Computed values

| crystal | symmetry | functional | remark | result | experimental value |
|---|---|---|---|---|---|
| cubic AlPt₃ | - | PET-OMat-S (machine-learned potential) | - | shear modulus (Hill average) 78.26 GPa; Young's modulus (Hill average) 209.6 GPa; elastic constant C11 286.2 GPa; elastic constant C12 182.9 GPa; elastic constant C44 103.4 GPa; Poisson's ratio (Hill average) 0.339 | - |
| Ni₂Ru₂Mo | #42 | MACE-MPA-0 (machine-learned potential) | - | shear modulus (Hill average) 96.23 GPa; Young's modulus (Hill average) 256.1 GPa; elastic constant C11 361.7 GPa; elastic constant C12 175.4 GPa; elastic constant C13 215.6 GPa; elastic constant C33 329.8 GPa | - |
| CuO | #131 | SevenNet-0 (machine-learned potential) | - | shear modulus (Hill average) 13.22 GPa; Young's modulus (Hill average) 38.43 GPa; elastic constant C11 165.9 GPa; elastic constant C12 92.96 GPa; elastic constant C13 123.0 GPa; elastic constant C33 306.6 GPa | CuO (C2/c): shear modulus = 47 GPa (polycrystal, measured elastic data extrapolated to full density), Young's modulus = 125 GPa (polycrystal, measured elastic data extrapolated to full density) |
| Hf₄S₇Se | #8 | MACE-MPA-0+D3(BJ) (machine-learned potential) | - | shear modulus (Hill average) 25.55 GPa; Young's modulus (Hill average) 64.01 GPa; Poisson's ratio (Hill average) 0.253 | - |
| Na₂Rb₃CsAs₂ | #156 | MACE-MPA-0 (machine-learned potential) | - | shear modulus (Hill average) 6.75 GPa; Young's modulus (Hill average) 16.71 GPa; highest zone-centre vibration of the computed cell 132.7 cm⁻¹; energy of mixing from Rb2NaAs and Cs2NaAs in the P63/mmc structure 3.975 meV/atom; Poisson's ratio (Hill average) 0.237; longitudinal speed of sound in a polycrystal 2.498 km/s | - |
| ZnHg₂Cd₂Te₅ | #119 | Stillinger-Weber (force field) | - | shear modulus (Hill average) 17.48 GPa; Young's modulus (Hill average) 46.37 GPa; elastic constant C11 72.18 GPa; elastic constant C12 27.48 GPa; elastic constant C13 34.80 GPa; elastic constant C33 61.86 GPa | - |
| MnFe3Co | Cm | MEAM (force field) | - | shear modulus (Hill average) 70.92 GPa; Young's modulus (Hill average) 187.8 GPa; Poisson's ratio (Hill average) 0.324; longitudinal speed of sound in a polycrystal 5.826 km/s; transverse speed of sound in a polycrystal 2.971 km/s; elastic Debye temperature 437.4 K | - |
| GaPd₂Pt₃ | #12 | PET-MAD-S 1.6 (machine-learned potential) | - | shear modulus (Hill average) 53.03 GPa; Young's modulus (Hill average) 145.5 GPa; Poisson's ratio (Hill average) 0.371; longitudinal speed of sound in a polycrystal 4.022 km/s; transverse speed of sound in a polycrystal 1.819 km/s; elastic Debye temperature 247.7 K | - |
| Ga₂AlRu₁₂ | #87 | PET-OMat-S (machine-learned potential) | - | shear modulus (Hill average) 90.11 GPa; Young's modulus (Hill average) 241.0 GPa; elastic constant C11 347.2 GPa; elastic constant C12 194.3 GPa; elastic constant C13 195.7 GPa; elastic constant C33 351.4 GPa | - |
| clinopyroxene FeCaGe₂O₆ | - | MACE-MPA-0 (machine-learned potential) | - | shear modulus (Hill average) 35.26 GPa; Young's modulus (Hill average) 93.97 GPa; Poisson's ratio (Hill average) 0.333; longitudinal speed of sound in a polycrystal 5.646 km/s; transverse speed of sound in a polycrystal 2.828 km/s; elastic Debye temperature 404.8 K | - |
| NaBaAgSnS4 | I-4 | GGA-PBEsol | - | shear modulus (Hill average) 14.80 GPa; Young's modulus (Hill average) 39.55 GPa; elastic constant C11 75.62 GPa; elastic constant C12 37.37 GPa | - |
| InNbZr₂ | #123 | PET-OMAD-S (machine-learned potential) | - | shear modulus (Hill average) 27.39 GPa; Young's modulus (Hill average) 75.43 GPa; elastic constant C11 122.7 GPa; elastic constant C12 105.3 GPa; elastic constant C13 89.65 GPa; elastic constant C33 112.3 GPa | - |
| GaAuBrI₃ | #1 | PET-OMat-S+D3(BJ) (machine-learned potential) | - | shear modulus (Hill average) 5.92 GPa; Young's modulus (Hill average) 15.27 GPa; Poisson's ratio (Hill average) 0.290 | - |
| Al₂Co₃Ti₂ | #160 | EAM (force field) | doubtful: it relaxed to a cell whose proportions differ from the given one's by over 8% | shear modulus (Hill average) 46.06 GPa; Young's modulus (Hill average) 121.8 GPa; elastic constant C11 193.5 GPa; elastic constant C12 85.31 GPa; elastic constant C13 68.27 GPa; elastic constant C33 195.9 GPa | - |
| Ni₄Mo₅TaRu₆ | #42 | MACE-MPA-0 (machine-learned potential) | - | shear modulus (Hill average) 94.05 GPa; Young's modulus (Hill average) 252.4 GPa; highest zone-centre vibration of the computed cell 215.2 cm⁻¹; energy of mixing from Ru3Mo3Ni2 and Ru3Ta3Ni2 in the P4mm structure -5.772 meV/atom; Poisson's ratio (Hill average) 0.342; longitudinal speed of sound in a polycrystal 5.916 km/s | - |
| V5WRu4 | P4/mmm | SevenNet-l3i5 (machine-learned potential) | - | shear modulus (Hill average) 49.34 GPa; Young's modulus (Hill average) 139.4 GPa; elastic constant C11 339.1 GPa; elastic constant C12 234.4 GPa; elastic constant C13 231.7 GPa; elastic constant C33 338.3 GPa | - |
| Sn₂Ga₃CoLa₃ | #189 | PET-OMat-S (machine-learned potential) | - | shear modulus (Hill average) 31.26 GPa; Young's modulus (Hill average) 80.09 GPa; elastic constant C11 82.07 GPa; elastic constant C12 43.10 GPa; elastic constant C13 47.84 GPa; elastic constant C33 115.5 GPa | - |
| NiMo₄Ta₅ | #123 | EAM (force field) | - | shear modulus (Hill average) 78.63 GPa; Young's modulus (Hill average) 208.8 GPa; elastic constant C11 283.9 GPa; elastic constant C12 162.5 GPa; elastic constant C13 159.8 GPa; elastic constant C33 284.4 GPa | - |
| Al₃PtRhRu | #38 | PET-OMAD-S (machine-learned potential) | - | shear modulus (Hill average) 99.35 GPa; Young's modulus (Hill average) 255.2 GPa; Poisson's ratio (Hill average) 0.284; longitudinal speed of sound in a polycrystal 5.761 km/s; transverse speed of sound in a polycrystal 3.164 km/s; elastic Debye temperature 442.3 K | - |
| Ag₅CuAu₂ | #139 | EAM (force field) | - | shear modulus (Hill average) 38.62 GPa; Young's modulus (Hill average) 105.3 GPa; highest zone-centre vibration of the computed cell 193.7 cm⁻¹; energy of mixing from AuCu3 and AuAg3 in the Pm-3m structure 15.56 meV/atom; Poisson's ratio (Hill average) 0.363; longitudinal speed of sound in a polycrystal 3.757 km/s | - |
| GaAlLi₂SeTe₃ | #1 | MACE-MPA-0+D3(BJ) (machine-learned potential) | - | shear modulus (Hill average) 13.94 GPa; Young's modulus (Hill average) 37.08 GPa; highest zone-centre vibration of the computed cell 362.0 cm⁻¹; energy of mixing from Li2Al2SeTe3 and Li2Ga2SeTe3 in the C2 structure 0.156 meV/atom; Poisson's ratio (Hill average) 0.331; longitudinal speed of sound in a polycrystal 3.546 km/s | - |
| GaZnBa | #62 | PET-MAD-S 1.6 (machine-learned potential) | - | shear modulus (Hill average) 17.68 GPa; Young's modulus (Hill average) 44.86 GPa; Poisson's ratio (Hill average) 0.269; longitudinal speed of sound in a polycrystal 3.072 km/s; transverse speed of sound in a polycrystal 1.728 km/s; elastic Debye temperature 194.6 K | - |
| MnP-type ZrTe | #62 | SevenNet-0 (machine-learned potential) | - | shear modulus (Hill average) 40.56 GPa; Young's modulus (Hill average) 107.0 GPa; Poisson's ratio (Hill average) 0.320; longitudinal speed of sound in a polycrystal 4.574 km/s; transverse speed of sound in a polycrystal 2.355 km/s; elastic Debye temperature 269.1 K | - |
| Ti3SiO8 | Immm | r²SCAN | - | shear modulus (Hill average) 132.3 GPa; Young's modulus (Hill average) 337.1 GPa; Poisson's ratio (Hill average) 0.274; longitudinal speed of sound in a polycrystal 9.997 km/s; transverse speed of sound in a polycrystal 5.581 km/s; elastic Debye temperature 865.6 K | - |
| AgIn4 | I4/mmm | WC | - | shear modulus (Hill average) 5.33 GPa; Young's modulus (Hill average) 15.45 GPa; elastic constant C11 61.22 GPa; elastic constant C12 43.66 GPa; elastic constant C13 46.07 GPa; elastic constant C33 55.27 GPa | - |
| galaxite (Al₂MnO₄) | - | r²SCAN | not the ground state | shear modulus (Hill average) 84.48 GPa; Young's modulus (Hill average) 222.6 GPa; elastic constant C11 275.4 GPa; elastic constant C44 113.8 GPa; largest spin moment on one atom 4.460 μB; transverse speed of sound in a polycrystal 4.500 km/s | shear modulus = 88.7 GPa (single crystal, Brillouin scattering), C11 = 271.3 GPa (single crystal, Brillouin scattering), C44 = 124.9 GPa (single crystal, Brillouin scattering), ordered moment = 3.58 μB (spinel, for Mn, 4.2 K, tetrahedral site, inversion 0.042, not corrected for inversion, neutron diffraction) |
| W₂VGeSi₅ | #42 | PET-MAD-S 1.6 (machine-learned potential) | - | shear modulus (Hill average) 161.6 GPa; Young's modulus (Hill average) 376.1 GPa; Poisson's ratio (Hill average) 0.163; longitudinal speed of sound in a polycrystal 6.782 km/s; transverse speed of sound in a polycrystal 4.302 km/s; elastic Debye temperature 593.9 K | - |
| TiZr₄O₅ | #12 | MACE-MPA-0 (machine-learned potential) | - | shear modulus (Hill average) 58.70 GPa; Young's modulus (Hill average) 156.9 GPa; highest zone-centre vibration of the computed cell 409.0 cm⁻¹; energy of mixing from TiO and ZrO in the C2/m structure 14.77 meV/atom; Poisson's ratio (Hill average) 0.336; longitudinal speed of sound in a polycrystal 6.230 km/s | - |
| InAl₃Ga₄Mn₄ | #44 | r²SCAN | doubtful | shear modulus (Hill average) 57.12 GPa; Young's modulus (Hill average) 139.3 GPa; highest zone-centre vibration of the computed cell 366.0 cm⁻¹; energy of mixing from MnGaAl and MnGaIn in the Amm2 structure 20.56 meV/atom; Poisson's ratio (Hill average) 0.220; longitudinal speed of sound in a polycrystal 5.301 km/s | - |
| Bi₄CdMg₃Na₂Rb₂ | #42 | PET-MAD-S 1.6 (machine-learned potential) | - | shear modulus (Hill average) 11.16 GPa; Young's modulus (Hill average) 27.99 GPa; highest zone-centre vibration of the computed cell 267.9 cm⁻¹; energy of mixing from RbNaMg2Bi2 and RbNaCd2Bi2 in the P4mm structure -3.723 meV/atom; Poisson's ratio (Hill average) 0.254; longitudinal speed of sound in a polycrystal 2.580 km/s | - |
| PdRb₂H₄ | #139 | SevenNet-l3i5 (machine-learned potential) | - | shear modulus (Hill average) 5.45 GPa; Young's modulus (Hill average) 14.45 GPa; elastic constant C11 18.95 GPa; elastic constant C12 10.41 GPa; elastic constant C13 9.72 GPa; elastic constant C33 27.88 GPa | - |
| In8P5As3 | Cm | GGA-PBEsol | - | shear modulus (Hill average) 30.07 GPa; Young's modulus (Hill average) 77.73 GPa; Poisson's ratio (Hill average) 0.293; Vickers hardness (empirical estimate) 4.540 GPa | - |